Simulation summary

[r²SCAN] rhombohedral RbScSSe in R3m, No. 160, fixed KScSSe cell: elastic constant C33 = 112.0 GPa, elastic constant C44 = 42.19 GPa, Poisson's ratio (Hill average) = 0.265, longitudinal speed of sound in a polycrystal = 5.156 km/s, transverse speed of sound in a polycrystal = 2.915 km/s, elastic Debye temperature = 332.0 K
[MACE-MPA-0 (machine-learned potential)] AgPd4NiSn2 in Amm2: volume = 16 Å³ per atom
[GFN1-xTB (tight binding)] Nb4GaS8 in F-43m: density of states within about 0.4 eV of the Fermi level = 0.869 states/eV per atom
[r2SCAN+D3(BJ)] TeAs2 in P-3m1, at 0.5 GPa: change in volume = -1.229 %
[r²SCAN] rhombohedral CsICl6 in R-3, No. 148, -4.5% isotropic strain within the (0001) plane: mean electron effective mass = 1.32 electron masses
[PET-MAD-S 1.6 (machine-learned potential)] A15 V3Ge in Pm-3n, No. 223: volume = 13 Å³ per atom [observed: volume 13.48 Å³/atom (diffraction)]
[r²SCAN] rhombohedral Nb5W2 in R-3m, No. 166, fixed V5W2 cell: mean distance to the nearest neighbour = 2.583 Å, mean distance from the Nb site to its 8 nearest neighbours = 2.631 Å
[SCAN+rVV10] triclinic C14H16N2O6 in P-1, No. 2, at 8 GPa: calculated band gap = 1.6 eV
[WC] tetragonal AgAu2InBi2 in P-4m2, No. 115: volume = 25 Å³ per atom
[MACE-MPA-0 (machine-learned potential)] orthorhombic TiZrCr in Imma, No. 74: lowest optical phonon at the zone centre (negative if imaginary) = 74.05 cm⁻¹
[r²SCAN] monoclinic NaHgS in C2/m, No. 12: transverse speed of sound in a polycrystal = 1.203 km/s, elastic Debye temperature = 134.9 K
[r²SCAN] rhombohedral YSc4N5 in R-3m, No. 166, under uniaxial strain of +2% in the [1-100] direction: volume = 12 Å³ per atom
[r²SCAN] orthorhombic BaTi4O9 (barium tetratitanate) in Pmmn, No. 59: mean electron effective mass = 2.19 electron masses
[HSE06] trigonal Co3Ag6Sn2Bi in P3m1, No. 156 (remark: doubtful): formation energy = 0.1 eV per atom
[PBEsol] Hf2Ti6SiGe3 in C2: density of states within about 0.4 eV of the Fermi level = 0.620 states/eV per atom
[r²SCAN] tetragonal Cu2ZnO4 in I41/a, No. 88, +2.4% isotropic strain within the (001) plane: energy relative to the unstrained cell = 8.454 meV/atom, mean in-plane stress, positive in tension = 5.150 GPa